DFT (LDA) predicts that hcp Y (space group P63/mmc) has a volume of 29.9 Å³/atom. In the lab, it shows a volume of 33.01 Å³/atom (diffraction).

DFT-PBE gives tetragonal ZrHfCAs (space group P4/mmm) a volume of 16.7 Å³/atom.

DFT-PBE gives B19 PtMo a volume of 15.4 Å³/atom.

DFT-PBE predicts that CsCl-type ruthenium aluminide has a volume of 13.5 Å³/atom. When RuAl (Pm-3m) is measured, the volume is 13.39 Å³/atom (diffraction).

PBEsol+D3 gives B1 calcium sulphide (at 2 GPa) a volume of 21.3 Å³/atom. Experiment gives CaS (Fm-3m) at ambient pressure a volume of 23.03 Å³/atom (diffraction).

revPBE predicts that TiMoCu2 (space group Pmmm) has a volume of 14.2 Å³/atom.

PBE+D3 gives trigonal magnesium germanium nitride (space group P3m1) (-3% isotropic strain within the (0001) plane) a volume of 11.6 Å³/atom.

MACE-MPA-0 (machine-learned potential) gives rhombohedral LAO (space group R-3c) a volume of 11.2 Å³/atom. Measurements on it find a volume of 11.05 Å³/atom (diffraction).

DFT-PBE predicts that rocksalt titanium mononitride (space group Fm-3m) (at 7.5 GPa) has a volume of 9.4 Å³/atom. In the lab, TiN (Fm-3m) at ambient pressure shows a volume of 9.51 Å³/atom (diffraction).

SCAN predicts that NaCl-type silver(I) iodide has a volume of 28.2 Å³/atom. As measured, AgI (P6mm) has a volume of 34.45 Å³/atom (diffraction).

DFT (LDA) predicts that Heusler GaRu2Ta has a volume of 14.1 Å³/atom.

DFT-PBEsol gives NaCl-type barium sulphide a volume of 31.7 Å³/atom. When BaS (Fm-3m) is measured, the volume is 32.58 Å³/atom (diffraction).

PET-OMAD-S (machine-learned potential) predicts that orthorhombic AlCuPt (space group Imm2) has a volume of 13.4 Å³/atom.

AM05 gives LiAg2Ge (space group Fm-3m) a volume of 15.8 Å³/atom. In the lab, LiAg2Ge (Fm-3m) shows a volume of 15.82 Å³/atom (diffraction).

PET-OMat-S (machine-learned potential) predicts that tetragonal ordered Cd0.5Zn0.5S (space group P-4m2) has a volume of 23.0 Å³/atom.

PET-OMat-S (machine-learned potential) predicts that rocksalt lead(II) telluride (space group Fm-3m) has a volume of 35.5 Å³/atom. Measurements on PbTe (Fm-3m) find a volume of 33.36 Å³/atom (120 K, diffraction).

DFT-PBEsol gives rhombohedral diyttrium carbide (space group R-3m) (+3% isotropic strain within the (0001) plane) a volume of 23.4 Å³/atom. When unstrained Y2C (R-3m) is measured, the volume is 22.71 Å³/atom (diffraction).

DFT-PBEsol predicts that rocksalt strontium sulphide has a volume of 26.6 Å³/atom. Experiment gives SrS (Fm-3m) a volume of 27.27 Å³/atom (diffraction).

DFT (LDA) gives xenotime-type lutetium orthophosphate a volume of 11.1 Å³/atom. In the lab, LuPO4 (I41/amd) shows a volume of 11.40 Å³/atom (diffraction).

PET-OMat-S (machine-learned potential) gives tetragonal AgTi2 (space group I4/mmm) a volume of 17.3 Å³/atom.

DFT-PBE gives B32 InNa (+1.2% isotropic strain within the (001) plane) a volume of 25.9 Å³/atom. Experiment gives unstrained InNa (Fd-3m) a volume of 24.63 Å³/atom (diffraction).

EDIP (force field) gives 3C-silicon carbide (space group F-43m) (+1.5% isotropic strain within the (110) plane) a volume of 10.6 Å³/atom. When unstrained SiC (F-43m) is measured, the volume is 10.35 Å³/atom (diffraction).

PBE+D3 gives cubic boron arsenide (space group F-43m) a volume of 13.7 Å³/atom. Experimentally, it has a volume of 13.63 Å³/atom (diffraction).

PET-MAD-S 1.6 (machine-learned potential) gives O3-NaCoO2 (space group R-3m) a volume of 9.3 Å³/atom.

DFT-PBEsol gives tetragonal iridium dioxide (space group P4_2/mnm) (at 1.5 GPa) a volume of 10.5 Å³/atom. As measured, IrO2 (P42/mnm) at ambient pressure has a volume of 10.68 Å³/atom (diffraction).

DFT-PBEsol predicts that rutile ruthenium(IV) oxide (uniaxially strained by +0.5% along [110]) has a volume of 10.3 Å³/atom. As measured, unstrained RuO2 (P42/mnm) has a volume of 10.45 Å³/atom (diffraction).

DFT-PBE predicts that sphalerite zinc telluride has a volume of 29.9 Å³/atom. As measured, it has a volume of 28.22 Å³/atom (diffraction).

r2SCAN+SOC gives Ti2AgAl (space group P3m1) a volume of 16.8 Å³/atom.

PET-OMAD-S (machine-learned potential) gives zircon lutetium orthovanadate (at 3 GPa) a volume of 12.5 Å³/atom. In experiments on LuVO4 (I41/amd) at ambient pressure, the volume is 12.80 Å³/atom (298 K, diffraction).

DFT-PBEsol predicts that TiWN (space group P4/nmm) has a volume of 11.7 Å³/atom.

PET-MAD-S 1.6+D3(BJ) (machine-learned potential) gives hexagonal H2CdO2 (-2.4% isotropic strain within the (0001) plane) a volume of 9.5 Å³/atom. As measured, unstrained H2CdO2 (Cm) has a volume of 9.85 Å³/atom (diffraction).

DFT-PBEsol predicts that fluorite-type purple gold has a volume of 18.0 Å³/atom. When it is measured, the volume is 18.00 Å³/atom (diffraction).